CoO8Ta2Ti (Immm) was studied in r2SCAN+U, where its energy of formation equals -2.90 eV/atom.
Mg5N2S2 (P-3m1) was studied in r2SCAN+rVV10, where its energy of formation equals -1.18 eV/atom.
CdAlSbTe (Pmn21) was studied in r2SCAN+rVV10, where its energy of formation equals -0.37 eV/atom.
Within DFT (r2SCAN), AlGa2P3 (P63mc) is found to have an energy of formation of -0.60 eV/atom.
Gd4O12Ti3 (P-1) was studied in DFT (r2SCAN), where its energy of formation equals -3.59 eV/atom.
FePdSe (P4/nmm) was studied in DFT (r2SCAN), where its energy of formation equals -0.23 eV/atom.
AgNTeTh (P4/nmm) was studied in r2SCANh, where its energy of formation equals -1.39 eV/atom.
As39B39GeSi (Pmm2) was studied in hybrid DFT (HSE06), where its energy of formation equals -0.09 eV/atom.
BaNNaNb2O5 (Cm) was studied in DFT (r2SCAN), where its energy of formation equals -2.60 eV/atom.
ZnSbAs (P41212) was studied in DFT (r2SCAN), where its energy of formation equals -0.13 eV/atom.
Within r2SCAN+rVV10, Au2Hf (I4/mmm) is found to have an energy of formation of -0.61 eV/atom.
Al3B4 (Immm) was studied in DFT (r2SCAN), where its energy of formation equals 0.04 eV/atom.
Within r2SCAN+rVV10, AlF6MgNO (Ima2) is found to have an energy of formation of -2.87 eV/atom.
Within HSEsol, BeGa2O4 (Pnma) is found to have an energy of formation of -2.26 eV/atom.
Within DFT (r2SCAN), As3GaO12Rb2Ti (Cc) (no spin) is found to have an energy of formation of -1.84 eV/atom.
Nb2SnTa (P42/mmc) was studied in DFT (r2SCAN), where its energy of formation equals -0.18 eV/atom.
Within DFT (r2SCAN), half-Heusler GaPtTa is found to have an energy of formation of -0.69 eV/atom.
In the lab, N4Si3 (P63/m) shows a formation enthalpy of -828 kJ/mol (powder, 298.15 K, fluorine combustion calorimetry). β-N4Si3 was studied in hybrid DFT (HSE06), where its energy of formation equals -1.19 eV/atom.
Within r2SCAN+rVV10, CdMg2Sb6 (I4122) is found to have an energy of formation of -0.17 eV/atom.
Within r2SCAN+U, Ag2TiO3 (P63) is found to have an energy of formation of -1.76 eV/atom.
Within DFT (r2SCAN), AgCa2N (P-1) is found to have an energy of formation of -0.71 eV/atom.
Within DFT (r2SCAN), Cs5SiBiAs2 (P21/m) is found to have an energy of formation of -0.52 eV/atom.
Within vdW-DF3-opt2, O8PdRe2 (Fddd) is found to have an energy of formation of -1.40 eV/atom.
Ga9Rh2 (I4/m) was studied in DFT (r2SCAN), where its energy of formation equals -0.25 eV/atom.